Calculated properties

We ran PBE on LuTaO4 (space group P2/c) (+0.75% uniaxial strain along [100]) and found that its E_strained − E_unstrained is 0.353 meV per atom and its tension-positive uniaxial stress is 1.211 GPa. We ran PBE on ZrWN2 (space group P4/mmm) and found that its density of states N(E) averaged over approximately EF ± 0.2 eV is 0.533 states/eV per atom and its average Fermi velocity is 5.947 10⁵ m/s. When LaAgOS (space group P3m1) (+0.8% biaxial strain in the (0001) plane) is calculated with PBE, the volume is 22.7 Å3/atom. Measurements on unstrained LaAgOS (P4/nmm) find a volume of 18.74 Å³/atom (diffraction). We ran PBE on a sheet of LiAlCl4 and found that its calculated minimum direct energy gap is 4.655 eV. We ran LDA on VNbO4 (space group Cmmm) (remark: doubtful: it includes the strain energy of another functional's geometry) and found that its formation enthalpy is -2.83 eV per atom. When siderite (FeCO3) is calculated with PET-OMat-S (machine-learned potential), the volume is 10.2 Å3/atom. As measured, FeCO3 (R-3c) has a volume of 9.75 Å³/atom (diffraction). We ran PBE+U on K2ZnCrF7 (space group Imma) and found that its volume is 15.1 Å3/atom. When Sn3P4 (space group P6_3/m) is calculated with PBEsol, the C44 is 11.75 GPa.